Simulation summary

- TbMnO3 (Pnma): PBE+U ε$_∞$ 6.31 [experiment: electronic permittivity = 5.37 (orthorhombic distorted perovskite, single crystal, along b, infrared reflectivity)]
- bismuth orthoniobate (BiNbO$_4$) (Pnna, #52): revPBE ε$_∞$ 5.66